First-principles data

Si2CGe (#160) by MACE-MPA-0 (machine-learned potential) (remark: doubtful: it relaxed to a cell whose proportions differ from the given one's by over 8%) → mean atomic volume 14.8 Å3/atom
ordered Cd0.5Zn0.5S0.5Se0.5 (#156), neutral antisite Cd on the Zn sublattice (next to 1 S and 3 Se), 32 atoms per supercell by SCAN → calculated largest gap near EF 1.129 eV, calculated highest occupied to lowest unoccupied eigenvalue gap 1.129 eV; vs measured: Cd0.5Zn0.5S0.5Se0.5 (wurtzite, P63mc): band gap = 2.43 eV (film, 300 K, optical transmission)
ordered Na0.5Li0.5NbO3 (#146), neutral vacancy on the Nb sublattice (site 1 of 2), 40-site supercell, all Δμ = 0 relative to the elemental phases by LDA → defect formation enthalpy ΔHf 17.35 eV
Mo3W2Ta (#35), (010) face, slab thickness = 9.0 Å by MACE-MPA-0 (machine-learned potential) → E_surf 2.91 J/m^2
ordered Hf0.75Zr0.25 (#25) by PET-OMAD-S (machine-learned potential) → bulk modulus 95 GPa
Pt2GeSi (P21/m), (010) surface, 3.6 Å film by PET-OMAD-S (machine-learned potential) → E_surf 1.16 J/m^2
Ga2InPAs2 (#44) by r2SCAN+rVV10 (remark: doubtful: it includes the strain energy of another functional's geometry) → enthalpy of formation -0.41 eV/atom
Bi3Te2Se (#156), neutral vacancy on the Se sublattice (site 2 of 2), 36-site supercell, all Δμ = 0 relative to the elemental phases by LDA (remark: doubtful: it includes the strain energy of another functional's geometry) → defect formation enthalpy ΔHf 2.16 eV
carbon (#69), two-dimensional crystal, number of layers: 1 by vdW-DF2 → WF 4.62 eV; vs measured: C (P63/mmc): work function = 4.8 eV (film, 7 layers, Kelvin probe force microscopy in ultra-high vacuum)
KYS2 (R-3m), (11-20) surface, 4.1 Å film by PET-OMat-S (machine-learned potential) → E_surf 0.47 J/m^2
molybdenum sulfoselenide (#164), two-dimensional crystal, 2L by HSE06@PBE → CBM depth below vacuum 4.24 eV
Si4GeC3 (Cm) by PBEsol → mean atomic volume 12.6 Å3/atom
BaAg2SnS4 (I222) by SevenNet-0 (machine-learned potential) → mean atomic volume 26.1 Å3/atom; vs measured: volume = 24.78 Å³/atom (diffraction)
AlSc2N3 (#63), (001) face, slab thickness = 8.7 Å by LDA → mean nearest-neighbour distance 2.064 Å, extent of the slab's atomic coordinates along the surface normal 6.544 Å, shortest interatomic distance d_min 1.996 Å
CuCdGeO4 (#26) by PBEsol → maximum atom-resolved spin moment 0.572 μB
Zn2MgAu3 (#164) by PBEsol → enthalpy of formation -0.36 eV/atom
FeSe, (10-10) film, about 10 Å thick, with Te for the outermost Se by PBE → WF 4.55 eV
CaBe2As2 (P-3m1), (11-20) surface, 11.4 Å film by optB86b-vdW → CBM depth below vacuum 3.02 eV
SmRbTe2 (#166) by PBEsol → cell length a 4.590 Å, unit cell dimension c 24.99 Å, crystallographic density Dx 5.366 g/cc, mean nearest-neighbour distance 3.262 Å, shortest interatomic distance d_min 3.138 Å
MnP-type platinum monosilicide, (100) face, slab thickness = 11.3 Å by PBE → density of states N(E) averaged over approximately EF ± 0.2 eV 0.289 states/eV per atom
Sc3SbAs2Se3Te6, two-dimensional crystal by PBE (remark: doubtful) → valence band maximum below the vacuum level 5.73 eV
B27 titanium monosilicide, (010) face, slab thickness = 5.4 Å by PET-OMAD-S (machine-learned potential) → E_surf 2.13 J/m^2
titanium monoaluminide (#187), (11-20) face, slab thickness = 7.1 Å by r2SCAN → density of states N(E) averaged over approximately EF ± 0.2 eV 0.739 states/eV per atom
Re2N (#194), neutral N interstitial, 24-atom supercell, N-rich conditions by PBE (remark: doubtful: it includes the strain energy of another functional's geometry) → defect formation enthalpy ΔHf 2.85 eV